Crystal & Space group & System & Functional & Result & experiment \\
\hline
YTlO3 & R32 & - & GGA-PBE & density 7.536 g/cm³; average distance from each atom to its closest neighbor 2.245 angstrom; unit-cell parameter a 5.789 angstrom; c-axis lattice parameter 15.54 angstrom; average nearest-neighbor distance at the 6-coordinate Tl site 2.341 angstrom & - \\
ScTaPd2Si2 & R3m, #160 & - & GGA-PBE & density 7.604 g/cm³; average distance from each atom to its closest neighbor 2.560 angstrom; unit-cell parameter a 4.234 angstrom; c-axis lattice parameter 20.89 angstrom; mean first-shell distance at the Si site 2.773 angstrom & - \\
AsTaO4 & Cmmm, #65 & - & GGA-PBE & density 7.120 g/cm³; average distance from each atom to its closest neighbor 2.020 angstrom; unit-cell parameter a 6.798 angstrom; b-axis lattice constant 7.002 angstrom; c-axis lattice parameter 3.134 angstrom; average nearest-neighbor distance at the 6-coordinate As site 2.145 angstrom & - \\
CuZn5O6 & Cm, #8 & - & GGA-PBE & density 5.491 g/cm³; average distance from each atom to its closest neighbor 1.986 angstrom; unit-cell parameter a 12.02 angstrom; b-axis lattice constant 3.265 angstrom; c-axis lattice parameter 7.759 angstrom; ∠(a, c) of the conventional cell 105.0 deg & - \\
ordered AlAs0.25Sb0.75 & R3m, #160 & - & GGA-PBEsol & density 4.107 g/cm³; average distance from each atom to its closest neighbor 2.589 angstrom; unit-cell parameter a 4.280 angstrom; average nearest-neighbor distance at the 4-coordinate Al site 2.622 angstrom & - \\
MgZnGe2O6 & C2/c & - & r²SCAN & density 4.980 g/cm³; average distance from each atom to its closest neighbor 1.802 angstrom; unit-cell parameter a 9.689 angstrom; b-axis lattice constant 9.003 angstrom; c-axis lattice parameter 5.176 angstrom; ∠(a, c) of the conventional cell 102.2 deg & - \\
PdCoGaAl & P4mm & - & GGA-PBEsol & density 8.507 g/cm³; average distance from each atom to its closest neighbor 2.506 angstrom; unit-cell parameter a 2.881 angstrom; c-axis lattice parameter 6.165 angstrom; average nearest-neighbor distance at the 8-coordinate Co site 2.467 angstrom & - \\
Sr2HfPbO6 & P4/mmm, #123 & - & GGA-PBE & density 7.305 g/cm³; average distance from each atom to its closest neighbor 2.259 angstrom; unit-cell parameter a 4.215 angstrom; c-axis lattice parameter 8.404 angstrom; average nearest-neighbor distance at the 6-coordinate Hf site 2.088 angstrom & - \\
AlBiO4 & P-421m, #113 & - & GGA-PBEsol & density 7.265 g/cm³; average distance from each atom to its closest neighbor 1.953 angstrom; unit-cell parameter a 4.827 angstrom; c-axis lattice parameter 5.885 angstrom; average nearest-neighbor distance at the 6-coordinate Bi site 2.094 angstrom & - \\
Ni2AuPb & Fm-3m, #225 & - & GGA-PBEsol & density 14.43 g/cm³; average distance from each atom to its closest neighbor 2.691 angstrom; unit-cell parameter a 6.215 angstrom; average nearest-neighbor distance at the 8-coordinate Pb site 2.691 angstrom & - \\
Sn6SSe2Te3 & C2/m, #12 & - & GGA-PBE & density 6.000 g/cm³; average distance from each atom to its closest neighbor 3.031 angstrom; unit-cell parameter a 7.587 angstrom; b-axis lattice constant 13.15 angstrom; c-axis lattice parameter 7.565 angstrom; ∠(a, c) of the conventional cell 109.6 deg & - \\
Ti4S2Se3Te3 & P3m1 & - & r2SCAN+rVV10 & density 5.131 g/cm³; average distance from each atom to its closest neighbor 2.599 angstrom; unit-cell parameter a 3.536 angstrom; c-axis lattice parameter 26.17 angstrom; average nearest-neighbor distance at the 6-coordinate Ti site 2.622 angstrom & - \\
SnGe3HfSiAs8 & Pm, #6 & - & GGA-PBE & density 4.999 g/cm³; average distance from each atom to its closest neighbor 2.478 angstrom; unit-cell parameter a 9.858 angstrom; b-axis lattice constant 3.839 angstrom; c-axis lattice parameter 10.68 angstrom; ∠(a, c) of the conventional cell 110.1 deg & - \\
PbSi2Ge3 & P3m1 & - & GGA-PBE & density 5.253 g/cm³; average distance from each atom to its closest neighbor 2.477 angstrom; unit-cell parameter a 4.120 angstrom; c-axis lattice parameter 10.35 angstrom; average nearest-neighbor distance at the 4-coordinate Pb site 2.697 angstrom & - \\
SnO2 & P63/mmc, #194 & - & GGA-PBEsol & density 2.915 g/cm³; average distance from each atom to its closest neighbor 1.910 angstrom; unit-cell parameter a 6.239 angstrom; c-axis lattice parameter 10.19 angstrom; average nearest-neighbor distance at the 4-coordinate Sn site 1.910 angstrom & SnO2 (cassiterite, P42/mnm): density = 6.95 g/cm³ (single crystal) \\
HfWCo2 & P4/mmm & - & GGA-PBEsol & density 14.54 g/cm³; average distance from each atom to its closest neighbor 2.611 angstrom; unit-cell parameter a 2.788 angstrom; c-axis lattice parameter 7.055 angstrom; average nearest-neighbor distance at the 14-coordinate Co site 2.813 angstrom & - \\
AgNdO2 & I41/amd & - & GGA-PBE & density 7.382 g/cm³; average distance from each atom to its closest neighbor 2.381 angstrom; unit-cell parameter a 4.675 angstrom; c-axis lattice parameter 11.70 angstrom; average nearest-neighbor distance at the 4-coordinate Ag site 2.401 angstrom & - \\
ordered AlP0.5As0.5 & R3m, #160 & - & GGA-PBEsol & density 3.064 g/cm³; average distance from each atom to its closest neighbor 2.393 angstrom; unit-cell parameter a 3.942 angstrom; c-axis lattice parameter 19.32 angstrom; average nearest-neighbor distance at the 4-coordinate As site 2.439 angstrom & - \\
Ga5AlBi6 & P3m1, #156 & - & GGA-PBEsol & density 7.104 g/cm³; average distance from each atom to its closest neighbor 2.738 angstrom; unit-cell parameter a 4.472 angstrom; c-axis lattice parameter 21.99 angstrom; average nearest-neighbor distance at the 4-coordinate Bi site 2.742 angstrom & - \\
ordered Sb0.5P1.5Ga & I-4m2, #119 & - & GGA-PBEsol & density 4.266 g/cm³; average distance from each atom to its closest neighbor 2.418 angstrom; unit-cell parameter a 3.890 angstrom; c-axis lattice parameter 18.23 angstrom; average nearest-neighbor distance at the 4-coordinate Sb site 2.703 angstrom & - \\
1T-FeCl2 & P-3m1 & started as octahedral (1T) & rev-vdW-DF2 & density 3.465 g/cm³; average distance from each atom to its closest neighbor 2.449 angstrom; unit-cell parameter a 3.472 angstrom; c-axis lattice parameter 5.819 angstrom; min. NN distance for Fe 2.449 angstrom & FeCl2 (lawrencite, R-3m): density = 3.16 g/cm³ (specific gravity) \\
MnTe2 & Pa-3, #205 & (110) in-plane biaxial strain of +3% & GGA-PBE & density 6.738 g/cm³; average distance from each atom to its closest neighbor 2.744 angstrom; d_min(Te–first shell) 2.715 angstrom; first-shell Te bond distance (max.) 2.810 angstrom; strain perpendicular to the (110) plane -2.053 % & unstrained MnTe2 (Pa-3): density = 6.15 g/cm³ (from lattice constant) \\
BaSrHgBi2 & P3m1, #156 & - & GGA-PBEsol & density 7.705 g/cm³; average distance from each atom to its closest neighbor 3.217 angstrom; unit-cell parameter a 4.985 angstrom; c-axis lattice parameter 8.447 angstrom; mean first-shell distance at the Bi site 3.303 angstrom & - \\
YInAl2As4 & P4/mmm, #123 & - & r²SCAN & density 5.385 g/cm³; average distance from each atom to its closest neighbor 2.741 angstrom; unit-cell parameter a 3.934 angstrom; c-axis lattice parameter 11.11 angstrom; average nearest-neighbor distance at the 6-coordinate Y site 2.807 angstrom & - \\
Cu6S2HCl & C2, #5 & - & GGA-PBEsol & density 5.777 g/cm³; average distance from each atom to its closest neighbor 1.945 angstrom; unit-cell parameter a 6.555 angstrom; b-axis lattice constant 5.518 angstrom; c-axis lattice parameter 7.694 angstrom; ∠(a, c) of the conventional cell 95.55 deg & - \\
TaVS5 & I4mm & - & GGA-PBE & density 2.919 g/cm³; average distance from each atom to its closest neighbor 2.236 angstrom; unit-cell parameter a 6.320 angstrom; c-axis lattice parameter 11.17 angstrom; average nearest-neighbor distance at the 5-coordinate V site 2.240 angstrom & - \\
Li2TaNbS6 & R3 & - & GGA-PBE & density 4.092 g/cm³; average distance from each atom to its closest neighbor 2.371 angstrom; unit-cell parameter a 6.314 angstrom; c-axis lattice parameter 16.93 angstrom; average nearest-neighbor distance at the 4-coordinate S site 2.532 angstrom & - \\
CdPbSeTe & P3m1 & - & GGA-PBEsol & density 5.954 g/cm³; average distance from each atom to its closest neighbor 2.756 angstrom; unit-cell parameter a 4.653 angstrom; average nearest-neighbor distance at the 4-coordinate Pb site 2.974 angstrom & - \\
Ca3In & Fm-3m, #225 & - & r²SCAN & density 2.993 g/cm³; average distance from each atom to its closest neighbor 3.486 angstrom; unit-cell parameter a 8.050 angstrom; average nearest-neighbor distance at the 8-coordinate In site 3.486 angstrom & a = 7.86 Å (Fe3Al type (D0_3)) \\
Ti3NiSi8 & Pm-3m, #221 & - & LDA & density 3.735 g/cm³; average distance from each atom to its closest neighbor 2.318 angstrom; unit-cell parameter a 5.747 angstrom; average nearest-neighbor distance at the 8-coordinate Ti site 2.587 angstrom & - \\
Cd4GeS6 & Cc & - & GGA-PBEsol & density 4.699 g/cm³; average distance from each atom to its closest neighbor 2.381 angstrom; unit-cell parameter a 12.30 angstrom; b-axis lattice constant 7.086 angstrom; c-axis lattice parameter 12.34 angstrom; ∠(a, c) of the conventional cell 110.1 deg & density = 4.7 g/cm³ (monoclinic), a = 12.326, b = 7.088, c = 12.365 Å (293 K, X-ray diffraction, on the paper's own axes) \\
BeCdSeTe & R3m, #160 & - & GGA-PBEsol & density 6.695 g/cm³; average distance from each atom to its closest neighbor 2.627 angstrom; unit-cell parameter a 3.772 angstrom; c-axis lattice parameter 19.80 angstrom; average nearest-neighbor distance at the 6-coordinate Be site 2.587 angstrom & - \\